Q: What does r2SCAN give for Zn<sub>2</sub>VN<sub>3</sub> (Cmc2<sub>1</sub>, #36) (on the lattice of Zn2TaN3)?
A: The computed bandgap is 1.48 eV.
In experiments on Zn2VN3 (alloy, P63mc), the band gap is 2.15 eV (film, optical transmittance edge).

Task: estimate the DD-r2SCANH result for NaIn<sub>2</sub>GaF<sub>6</sub> (Fm-3m, #225).
Answer: computed bandgap 5.31 eV

Q: What does LDA give for HgCd<sub>4</sub>Se<sub>2</sub>Te<sub>3</sub> (R3m, #160)?
A: The computed bandgap is 0.00 eV.

Task: estimate the r2SCAN result for In<sub>5</sub>GaP<sub>4</sub>Sb<sub>2</sub> (P3m1, #156).
Answer: computed bandgap 0.00 eV

Task: estimate the MN15-L result for Pb<sub>6</sub>STe<sub>5</sub> (P-3m1, #164).
Answer: computed bandgap 0.85 eV

Task: estimate the rVV10 result for IrSnSe<sub>4</sub> (C2/m, #12) (+1.6% biaxial strain in the (100) plane, other dimensions held).
Answer: computed bandgap 0.00 eV

Q: What does HSE06 give for GaAl<sub>4</sub>As<sub>2</sub>Bi<sub>3</sub> (I-4m2, #119)?
A: The computed bandgap is 0.64 eV.

Task: estimate the HSE06 result for Sc4Zn3Al (R-3m).
Answer: computed bandgap 0.00 eV

Task: estimate the r2SCAN+SOC result for Tl2Ga2AlAs5 (R3m) (on the lattice of Tl2Ga2AlSb5).
Answer: computed bandgap 0.00 eV

Task: estimate the WC result for BaMnWO6 (P312).
Answer: computed bandgap 1.57 eV

Q: What does HISS give for Ta2Tl (I4/mmm)?
A: The computed bandgap is 0.00 eV.

Q: What does HSE06 give for Ge<sub>3</sub>S<sub>3</sub>Se<sub>2</sub>Te (P3m1, #156) (on the lattice of Hf3S3Se2Te)?
A: The computed bandgap is 0.00 eV.